Simulation summary

At the DFT (r2SCAN) level, monoclinic AcBC2N2 (P21/m) shows a computed energy band gap of 0.36 eV. According to hybrid DFT (HSE06), Ra3IBr5 (Amm2) has a computed energy band gap of 4.67 eV. At the DFT (r2SCAN) level, CaAuBi (F-43m) shows a computed energy band gap of 0.00 eV. According to DFT (r2SCAN), tetragonal Li2MgGe (P4/mmm) has a computed energy band gap of 0.00 eV. According to DFT (PBE), tetragonal MnFe (P4/mmm) has a computed energy band gap of 0.00 eV. According to DFT (r2SCAN), tetragonal La4RhGe2 (I-42d) has a computed energy band gap of 0.00 eV. At the hybrid DFT (HSE06) level, monoclinic PdICl (Pc) shows a computed energy band gap of 1.41 eV. At the DFT (r2SCAN) level, tetragonal LiMg3Mn2H12 (P-4m2) shows a computed energy band gap of 0.00 eV. Experimentally, GaTaO4 (P2/c) has a band gap of 4.61 eV (powder, diffuse reflectance). At the DD-r2SCANH with spin-orbit coupling level, monoclinic GaTaO4 (P21) shows a computed energy band gap of 5.33 eV. At the DFT (PBE) level, VO(OH) (Cmc21) shows a computed energy band gap of 0.08 eV. According to r2SCAN+rVV10, orthorhombic TlCaBr3 (Pnma) has a computed energy band gap of 4.32 eV. According to DFT (r2SCAN), rhombohedral Ti3Ni7B2 (R-3m) (ISPIN = 1) has a computed energy band gap of 0.00 eV.